DFT (PBE) predicts that Heusler TiFe₂Sn (remark: doubtful) has an electronic density of states near the Fermi level (within about 0.2 eV) of 0.127 states/eV per atom.

PET-MAD-S 1.6 (machine-learned potential) predicts that InGaAl4N6 in Cm (-0.75% uniaxial strain along [100]) has an atomic volume of 11.3 Å³ per atom.

WC gives Rb₂CaH₄ in I4/mmm ((110) biaxial strain, ε = -1%) (remark: without LO-TO splitting) a highest-frequency Γ mode without LO–TO splitting of 1181 cm⁻¹.

DFT (PBEsol) predicts that RbAuO₂ in Cmcm has a length of lattice vector a of 4.726 Å, a b of 12.09 Å, a lattice parameter c of 6.030 Å, a crystallographic density Dx of 6.060 g/cm^3, a mean nearest-neighbor separation of 2.201 Å and a smallest first-neighbour distance of rubidium of 2.786 Å. As measured, it has a = 4.56, b = 12.3, c = 5.96 Å (diffraction, on the paper's own axes) and a density of 6.2 g/cm³ (KCuO2 type, X-ray diffraction).

DFT (PBE) gives Ti₄C₃N in Pm3̄m an electronic density of states near the Fermi level (within about 0.2 eV) of 0.225 states/eV per atom, a Hill-averaged shear modulus GH of 194.6 GPa, a VRH Young's modulus of 466.6 GPa, an elastic stiffness coefficient c11 of 531.5 GPa, an elastic stiffness coefficient c12 of 121.9 GPa and an elastic stiffness coefficient c44 of 188.1 GPa.

SCAN gives RuO2 in Pa-3 an electronic density of states near the Fermi level (within about 0.4 eV) of 0.520 states/eV per atom.

DFT (PBEsol) gives a sheet of CdI2 (-3% biaxial strain in its plane) an E_vac − E_VBM of 6.01 eV.

PET-OMAD-S (machine-learned potential) gives W₃ReO₁₂ in Im3̄m a Hill-averaged shear modulus GH of 124.7 GPa, a VRH Young's modulus of 318.5 GPa, a Poisson's ratio from the Hill-averaged bulk and shear moduli of 0.277, a polycrystalline P-wave velocity of 7.556 km/s, a speed of sound (shear waves, polycrystal) of 4.199 km/s and an elastic Debye temperature θD of 582.8 K.

r2SCAN meta-GGA predicts that titanium(III) oxyfluoride in R3̄m has an electronic density of states near the Fermi level (within about 0.2 eV) of 0.628 states/eV per atom, a spin polarisation near the Fermi level of 100 % and a highest spin magnetic moment among all atomic sites of 0.931 μ_B.

DFT-LDA gives K₃InCl₆ in Fm3̄m (P = 3 GPa) (remark: doubtful) a hole effective mass (harmonic mean over directions) of 1.569 m_0.

HSE06@PBE predicts that AlBN₂ in Amm2 (P = 6 GPa) has a calculated band-gap energy of 4.00 eV.

DFT (PBEsol) gives Sb₂SeTe₂ in C2/m ((001) biaxial strain, ε = +0.5%) a strain-induced change in total energy of 0.228 meV/atom and a ⟨σ∥⟩ (tension positive) of 0.271 GPa.